{"formula": "Sn₃ZnCs₂Se₈", "sg": "P2₁2₁2₁, orthorhombic", "lab value": "volume = 32.44 Å³/atom (293 K, diffraction)", "xc": "r2SCAN0", "volume per atom [Å3/atom]": 34.1}
{"formula": "orthorhombic cadmium stannate", "lab value": "a = 5.546, b = 9.888, c = 3.193 Å (diffraction, on the paper's own axes)", "xc": "rVV10", "length of lattice vector a [angstrom]": 5.670, "unit-cell parameter b [angstrom]": 10.110, "lattice parameter c [angstrom]": 3.256}
{"formula": "chalcopyrite silver indium selenide", "sg": "I4̄2d, tetragonal", "case": "on the r2SCAN+rVV10 structure", "lab value": "band gap = 1.24 eV (chalcopyrite, direct)", "xc": "PBE0", "computed band gap Eg [eV]": 1.52}
{"formula": "CoF2", "sg": "P42/mnm", "xc": "B3LYP", "elastic stiffness constant C33 [GPa]": 197, "elastic stiffness constant C44 [GPa]": 38.7, "elastic stiffness constant C66 [GPa]": 83.1}
{"formula": "C15 Co₂Hf", "lab value": "volume = 13.68 Å³/atom (diffraction)", "xc": "PBE+D3", "volume per atom [Å3/atom]": 13.2}
{"formula": "dhcp lanthanum", "xc": "vdW-DF3-opt2", "spin moment per La atom [Bohr magnetons]": 0.00}
{"formula": "spinel cadmium chromite", "sg": "Fd3̄m, cubic", "xc": "PBEsol+U, on the crystal relaxed again in that, with a U of 2.8 eV on Cr", "highest Γ-point phonon frequency including LO-TO splitting [cm^-1]": 667}
{"formula": "CaC2-type cerium dicarbide", "xc": "DFT-PBEsol", "net magnetization [μ_B/atom]": 0.00}